Simulation summary

r2SCAN predicts that Ir4BSi (C2/m) has a density of 16.31 g/cm^3, an average nearest-neighbor distance ⟨d_NN⟩ of 2.115 Å, a unit cell dimension a of 5.561 Å, a b-axis lattice constant of 5.730 Å, a unit-cell parameter c of 5.313 Å and a conventional unit-cell parameter β of 103.7 °.
PBEsol predicts that Cs3GaF6 (I4/mmm) has an onset energy of strong light absorption (abs. coeff. 10/μm) of 7.037 eV, an optical reflectivity at a wavelength of 589 nm of 5.204 %, a real refractive index (589 nm) of 1.591, an Im(ñ) at 589 nm of 0.000, a real refractive index (193 nm) of 1.852 and an Im(ñ) at 193 nm of 0.086.
PBEsol predicts that NbNi3 (R-3m) has a cell volume per atom of 11.9 Å³ per atom. In the lab, NbNi3 (Pmmn) shows a volume of 12.44 Å³/atom (diffraction).
PET-OMAD-S (machine-learned potential) predicts that Li3AsO4 (lithium arsenate) (P-43n) has a cell volume per atom of 10.3 Å³ per atom.
r²SCAN+D3(BJ) predicts that C4Br4S3 (P-1) (at 1 GPa) has a CBM effective mass of 1.32 m₀.
MACE-MPA-0 (machine-learned potential) predicts that A15 Nb3Pt (Pm-3n) has a v_L (polycrystal) of 5.355 km/s, a v_t (polycrystal) of 2.844 km/s and a θ_D from elastic constants of 364.3 K.
SCAN gives Zr2PtIr3Si4 (P-4m2) (remark: doubtful: it includes the strain energy of another functional's geometry) a formation energy from the elements of -1.10 eV per atom.
SCAN gives MgPbSSe (P-6m2) (+1.6% biaxial strain in the (0001) plane, other dimensions held) a strain energy per atom of 4.867 meV atom⁻¹ and an average in-plane stress (tensile positive) of 2.064 GPa.
PBEsol predicts that Ti5FeZn4 (P4/mmm) has a net magnetization of 0.02 μB per atom.
PBEsol gives CuCoNiSn2 (P3m1) a cell volume per atom of 15.4 Å³ per atom.
WC gives Ga4As3Sb (P-43m) a bulk elastic modulus of 62 GPa.
r2SCAN predicts that PbCl2-type cadmium fluoride (+2% biaxial strain in the (010) plane) has a computed bandgap of 3.56 eV. In the lab, unstrained CdF2 (Fm-3m) shows a band gap of 8.0 eV (approximate value).